Simulation summary

rhombohedral GeBi2Te4 (space group No. 160), 2D sheet, 1 layer by PBE → calculated minimum vertical band gap 0.651 eV [measured: bulk GeBi2Te4 (R-3m): band gap = 0.2 eV]
rhombohedral Fe4Te3S5 (space group No. 146) by LDA (remark: doubtful: it includes the strain energy of another functional's geometry) → formation energy from the elements -0.49 eV atom⁻¹
trigonal WAlN2 (space group No. 156) by PBEsol → density of states N(E) averaged over approximately E_F ± 0.2 eV 0.664 states/eV per atom, average band velocity magnitude at E_F 2.457 10⁵ m/s, isotropic shear modulus μ (Hill approximation) 103.0 GPa, Hill-averaged Young's modulus 272.3 GPa, C11 389.0 GPa, C12 159.8 GPa
Ni3Cu3Sn2 (space group Pm) by PET-OMat-S (machine-learned potential) → K_0 135 GPa